Task: estimate the r²SCAN result for BaSn in Cmcm.
Answer: bulk modulus 31 GPa

Measurements on CrTaO4 (alloy, P42/mnm) find a bulk modulus of 181 GPa.
Q: What does r2SCAN+U give for CrTaO4 in P-421m?
A: The bulk modulus is 235 GPa.

Task: estimate the r2SCAN+D4 result for Li2LuCu2Te4 in R-3m.
Answer: bulk modulus 39 GPa

Experiment gives LiBO2 (P21/c) a density of 2.223 g/cm³ (298 K).
Q: What does r2SCAN+rVV10 give for alpha-lithium metaborate?
A: The theoretical density is 2.27 g cm⁻³ and the E_coh is 5.97 eV atom⁻¹.

Task: estimate the phonons at Γ and the response to a field (r2SCAN+rVV10) result for CaMgSn2Te4 in P4mm (temperature: 300, bands: hse06, carriers: holes, doping: 19).
Answer: polar phonon effective energy ħω_eff 17 meV

Q: What does r2SCAN+U give for the (01-12) surface of NiMn(BO3)2 in R-3?
A: The γ_surf is 1.07 J m-2.

Q: What does r²SCAN give for the (01-13) surface of CaGa2Al2Ti5N10 in P3m1?
A: The γ_surf is 1.78 J m-2.

Task: estimate the r²SCAN result for the (100) surface of ScPtAs in F-43m.
Answer: γ_surf 1.33 J m-2

In experiments on ZnO (P63mc), the thermal conductivity is 54 W/(m K) (single crystal, along c, 300 K).
Task: estimate the HSE06 result for zinc oxide in F-43m (temperature: 300).
Answer: c-axis lattice thermal conductivity at 300 K from the Boltzmann transport equation with HSE06 59.47 W/mK

Task: estimate the r2SCAN, static, by perturbation theory result for NbO2I in Cm.
Answer: powder-averaged static SHG coefficient 36.47 pm/V and largest static nonlinear optical coefficient d for parallel polarisations 71.05 pm/V

Task: estimate the r2SCAN+U result for TiV2O7 in C2/c.
Answer: atomic volume 18.1 Å3/atom

Q: What does Boltzmann equation in PET-MAD, on a structure that the potential relaxed and DFT didn't give for Bi2Se2O9 in P-1 (temperature: 300)?
A: The MLIP-BTE fraction of phonon thermal conductivity arising from intermode tunneling at 300 K is 44.00 %, the four-phonon scattering fraction for heat-carrying phonons at 300 K (BTE, MLIP) is 19.0 %, the mean free path above which phonons carry half of the heat at 300 K (Boltzmann transport, machine-learned potential) is 3.4 nm, the BTE-calculated a-axis lattice thermal conductivity κL at T = 300 K using a machine learning potential (MLP) is 0.73 W/mK, the lattice thermal conductivity along the b axis at 300 K from the Boltzmann transport equation with a machine-learning potential is 0.75 W/mK and the c-axis lattice thermal conductivity at 300 K from the Boltzmann transport equation with a machine-learned potential is 0.67 W/mK.

Q: What does HSE06+D3 give for TaW2ReS8 in Cmcm?
A: The magnetization M is 0.00 μB/atom.

In the lab, YB6 (Pm-3m) shows a density of 3.71 g/cm³ (nominal MB6, borothermal reduction, pycnometry).
Q: What does r²SCAN give for yttrium hexaboride in Pm-3m?
A: The theoretical density is 3.73 g cm⁻³, the formation energy ΔEcp relative to the most competing phases is 13 meV per atom, the E_coh is 6.36 eV atom⁻¹ and the density of states at the Fermi energy is 0.11 per eV per atom.

Q: What does r²SCAN give for Co5Si9P in P-1?
A: The modulus of rigidity (G) is 77 GPa and the Young modulus is 205 GPa.

Task: estimate the r²SCAN result for Pd16Se7 in I-43m.
Answer: formation energy -0.23 eV atom⁻¹

In the lab, FeO(OH) (lepidocrocite (γ), Cmcm) shows a mean surface energy of 0.62 J/m² (surface enthalpy, unhydrated surface).
Task: estimate the r2SCAN+U+rVV10 result for γ-ferric oxyhydroxide (010) in Cmc2_1.
Answer: γ_surf 0.49 J m-2

Q: What does r²SCAN give for KFe2As2 in I4/mmm?
A: The formation energy is -0.40 eV atom⁻¹.

Task: estimate the r²SCAN result for the (11-20) surface of YScO3 in P63cm.
Answer: γ_surf 1.13 J m-2

Measurements on InSb (F-43m) find a cohesive energy of 2.79 eV per atom (atomisation enthalpy). Measurements on InSb (zincblende, F-43m) find a density of 5780 kg/m³, or 5.78 g/cm³ (298 K).
Q: What does r2SCAN+rVV10 give for wurtzite indium antimonide in P6_3mc?
A: The theoretical density is 5.67 g cm⁻³, the formation energy ΔEcp relative to the most competing phases is 9 meV per atom and the E_coh is 2.91 eV atom⁻¹.

Q: What does HSEsol give for AgAu4I4Br in I2_12_12_1?
A: The theoretical min. direct gap is 2.53 eV and the theoretical density is 6.54 g cm⁻³.

Task: estimate the harmonic phonons (r2SCAN+U, with PBEsol+U's Born charges) result for Mn2Ga3AlO8 in R-3m (element: Al).
Answer: lowest optical phonon frequency at Γ from r2SCAN+U (negative if imaginary) 138 cm^-1, r2SCAN+U wavenumber of the highest optical mode at Γ excluding the non-analytical term 722 cm^-1, lowest phonon frequency at cell-doubling wave vectors (r2SCAN+U, negative if imaginary) 87 cm^-1, frequency of the most unstable phonon mode from r²SCAN+U (negative, or 0 if all modes are stable) 0 cm^-1, maximum phonon frequency ω_max calculated with r²SCAN+U 724 cm^-1 and mean phonon wavenumber at the r²SCAN+U level 380 cm^-1

Task: estimate the HSE06 result for Y2Si7O2 in R-3m.
Answer: theoretical band gap 1.06 eV

Q: What does r²SCAN give for magnesium cobaltite in P4_122 (temperature: 300)?
A: The four-phonon contribution to the total scattering rate of heat-carrying phonons at 300 K (BTE, r2SCAN) is 3.5 % and the phonon mean free path at 50% cumulative lattice thermal conductivity at 300 K (BTE, r2SCAN) is 140.5 nm.

Q: What does r²SCAN give for Ti3WIr4 in I4/mmm?
A: The bulk modulus is 272 GPa.

Task: estimate the r2SCAN+U result for KNi2CoO6 in C2/c.
Answer: theoretical density 4.03 g cm⁻³ and formation energy ΔEcp relative to the most competing phases -29 meV per atom

Task: estimate the PBEsol result for Mg6Au3Sn (110) in P4/mmm.
Answer: γ_surf 0.80 J m-2

Task: estimate the r²SCAN result for ScRuGe in P-62m.
Answer: bulk modulus 160 GPa

Q: What does r²SCAN give for rock-salt scandium monosulfide in Fm-3m?
A: The magnetization M is 0.00 μB/atom.

Task: estimate the perturbation theory (r2SCAN) result for BiSbTe3 in R3m (temperature: 600, bands: hse06, carriers: holes, doping: 19).
Answer: electronic contribution to the dielectric constant as entered in AMSET 29.5

Q: What does r2SCAN+rVV10 give for HfTeS (30-1) in P2/m?
A: The γ_surf is 0.25 J m-2.

Task: estimate the HSE06 result for Gd2Y2O4TeF2 in I4/mmm.
Answer: theoretical min. direct gap 3.09 eV, theoretical density 6.66 g cm⁻³ and formation energy ΔEcp relative to the most competing phases 33 meV per atom